Volume, by material and method

C12H14N6Ni (P-1)
- calculated, r²SCAN+rVV10: 9.72 Å³/atom
- lab: 10.25 Å³/atom (293 K, diffraction)

SrGaSnH (P3m1)
- calculated, r2SCAN: 22.12 Å³/atom
- calculated, HSE06: 22.12 Å³/atom
- calculated, LDA: 20.53 Å³/atom
- lab: 22.59 Å³/atom (diffraction)

C10H14MnN8O2 (P-1)
- calculated, r²SCAN+rVV10: 9.76 Å³/atom
- lab: 10.47 Å³/atom (123 K, diffraction)

chlorargyrite (AgCl)
- calculated, r2SCAN: 21.31 Å³/atom
- calculated, HSE06: 22.02 Å³/atom
- calculated, PBE: 22.02 Å³/atom
- lab: 21.33 Å³/atom (diffraction)

C9H9NO3S (P-1)
- calculated, r²SCAN+rVV10: 9.39 Å³/atom
- lab: 9.98 Å³/atom (296 K, diffraction)

epsilon-TiH2
- calculated, PBEsol: 6.959 Å³/atom
- calculated, LDA: 6.807 Å³/atom
- calculated, PBE: 7.184 Å³/atom
- lab: 7.25 Å³/atom (diffraction)

Na2CuP2O7 (C2/c)
- calculated, r2SCAN: 12.69 Å³/atom
- calculated, r²SCAN+U: 12.7 Å³/atom
- lab: 12.77 Å³/atom (diffraction)

C6H16Ag2Cl4N2 (P21/c)
- calculated, r²SCAN+rVV10: 10.62 Å³/atom
- lab: 11.20 Å³/atom (293 K, diffraction)

SrC2O4·H2O (P-1)
- calculated, r2SCAN: 12.26 Å³/atom
- lab: 12.10 Å³/atom (300 K, diffraction)

In2Se3 (R3m)
- calculated, r2SCAN: 28.32 Å³/atom
- calculated, HSE06+D3: 26.1 Å³/atom
- calculated, rev-vdW-DF2: 27.59 Å³/atom
- lab: 27.25 Å³/atom (diffraction)

6H-SiC (P63mc)
- calculated, LDA: 10.22 Å³/atom
- calculated, PBEsol: 10.33 Å³/atom
- calculated, HSE06: 10.28 Å³/atom
- lab: 10.36 Å³/atom (6-layer polytype, diffraction)

Cs3PuO4(OH)2·3H2O (C2/c)
- calculated, r²SCAN+rVV10: 13.21 Å³/atom
- calculated, r²SCAN+U: 13.71 Å³/atom
- calculated, r2SCAN: 13.72 Å³/atom
- lab: 13.76 Å³/atom (293 K, diffraction)

La9Sb5O5 (P4/n)
- calculated, r²SCAN+rVV10: 26.75 Å³/atom
- lab: 26.66 Å³/atom (diffraction)

arupite (Ni3(PO4)2·8H2O)
- calculated, r²SCAN+U+rVV10: 7.67 Å³/atom
- lab: 7.99 Å³/atom (298 K, diffraction)

fresnoite-type (NH4)2V3O8
- calculated, r²SCAN+U+rVV10: 10.19 Å³/atom
- lab: 10.51 Å³/atom (diffraction)

Eu3GaO6 (Cmc21)
- calculated, r2SCAN: 14.09 Å³/atom
- lab: 14.07 Å³/atom (diffraction)